DFT results

crystal, space group, system, method, remark, result, measured
Hf3NbO8, #38, -, GGA-PBE, -, lattice constant a 3.596 Å; lattice constant b 7.190 Å; lattice constant c 10.45 Å; density 9.294 g/cm³; mean distance to the nearest neighbour 2.054 Å; shortest distance from O to its first shell of neighbours 2.023 Å, -
SnSi2Ge3, Cc, -, r²SCAN, -, lattice constant a 7.006 Å; lattice constant b 12.16 Å; lattice constant c 6.997 Å; density 4.636 g/cm³; mean distance to the nearest neighbour 2.432 Å; β of the conventional cell 109.2 °, -
K5SeCl3, #189, -, LDA, -, lattice constant a 9.810 Å; lattice constant c 4.355 Å; density 1.742 g/cm³; mean distance to the nearest neighbour 2.972 Å, -
GdCo4B4, #137, +2.4% [110] uniaxial strain, GGA-PBE, -, lattice constant a 5.060 Å; lattice constant c 6.975 Å; density 8.117 g/cm³; mean distance to the nearest neighbour 2.009 Å; shortest distance from Co to its first shell of neighbours 2.049 Å; longest distance from Co to its first shell of neighbours 2.133 Å, "unstrained GdCo4B4 (P42/nmc): a = 5.043, c = 7.049 Å (298 K)"
Sm2YCdZn4, #166, -3% [0001] uniaxial strain, LDA, -, lattice constant a 4.883 Å; lattice constant c 23.29 Å; density 7.908 g/cm³; mean distance to the nearest neighbour 2.868 Å; shortest distance from Y to its first shell of neighbours 2.918 Å; longest distance from Y to its first shell of neighbours 3.003 Å, -
ordered PbSe0.125Te0.875, #12, -, GGA-PBE, -, lattice constant a 30.25 Å; lattice constant b 4.614 Å; lattice constant c 7.992 Å; density 7.861 g/cm³; mean distance to the nearest neighbour 3.234 Å; β of the conventional cell 95.03 °, -
ordered Mg0.375Cd0.125Zn0.5O, #6, -1% [001] uniaxial strain, GGA-PBEsol, -, lattice constant a 5.687 Å; lattice constant b 3.266 Å; lattice constant c 10.76 Å; density 4.842 g/cm³; mean distance to the nearest neighbour 1.976 Å; shortest distance from Mg to its first shell of neighbours 1.952 Å, -
rutile vanadium(IV) oxide, #136, +2.4% [001] uniaxial strain, GGA-PBEsol, -, lattice constant a 4.508 Å; lattice constant c 2.874 Å; density 4.716 g/cm³; mean distance to the nearest neighbour 1.914 Å; shortest distance from O to its first shell of neighbours 1.914 Å; longest distance from O to its first shell of neighbours 1.920 Å, "unstrained VO2 (C4 (rutile type), P42/mnm): density 4.65 g/cm³; unstrained VO2 (rutile, P42/mnm): a = 4.53, c = 2.869 Å (high-temperature tetragonal phase)"
ZrAu4, Pnma, -, GGA-PBE, -, lattice constant a 5.106 Å; lattice constant b 4.953 Å; lattice constant c 14.57 Å; density 15.85 g/cm³; mean distance to the nearest neighbour 2.872 Å; shortest distance from Au to its first shell of neighbours 2.838 Å, "a = 5.006, b = 4.845, c = 14.294 Å (on the paper's own axes)"
ordered Ge0.125Si0.875, #215, -2% [111] uniaxial strain, GGA-PBE, -, lattice constant a 5.475 Å; density 2.724 g/cm³; mean distance to the nearest neighbour 2.352 Å; shortest distance from Ge to its first shell of neighbours 2.382 Å; longest distance from Ge to its first shell of neighbours 2.404 Å; mean transverse strain 0.353 %, -
LaYSc2O6, #164, -, GGA-PBE, -, lattice constant a 3.677 Å; lattice constant c 12.40 Å; density 4.732 g/cm³; mean distance to the nearest neighbour 2.129 Å; shortest distance from La to its first shell of neighbours 2.402 Å; longest distance from La to its first shell of neighbours 2.402 Å, -
Cd4Zn4STe7, Cm, -2% biaxial strain in the (100) plane, GGA-PBE, -, lattice constant a 19.61 Å; lattice constant b 4.365 Å; lattice constant c 14.60 Å; density 5.518 g/cm³; mean distance to the nearest neighbour 2.643 Å; shortest distance from Zn to its first shell of neighbours 2.417 Å, -
ordered W0.5Mo0.5Te2, #187, under an applied pressure of 1 GPa, rev-vdW-DF2, -, lattice constant a 3.532 Å; lattice constant c 13.88 Å; density 8.746 g/cm³; mean distance to the nearest neighbour 2.736 Å; shortest distance from W to its first shell of neighbours 2.738 Å; longest distance from W to its first shell of neighbours 2.738 Å, -
ordered Ba0.5Sr0.5RuO3, #44, "(001) biaxial strain, ε = +2%", LDA, -, lattice constant a 5.618 Å; lattice constant b 7.938 Å; lattice constant c 5.450 Å; density 7.147 g/cm³; mean distance to the nearest neighbour 2.086 Å; shortest distance from Ru to its first shell of neighbours 1.965 Å, -
MgMn5Ir2, #38, -, GGA-PBE, doubtful, lattice constant a 4.307 Å; lattice constant b 5.305 Å; lattice constant c 9.341 Å; density 10.63 g/cm³; mean distance to the nearest neighbour 2.588 Å, -
RuNiAl2, #123, "(110) biaxial strain, ε = +2%", GGA-PBEsol, -, lattice constant a 2.984 Å; lattice constant c 5.790 Å; density 6.890 g/cm³; mean distance to the nearest neighbour 2.531 Å; shortest distance from Ni to its first shell of neighbours 2.531 Å; longest distance from Ni to its first shell of neighbours 2.984 Å, -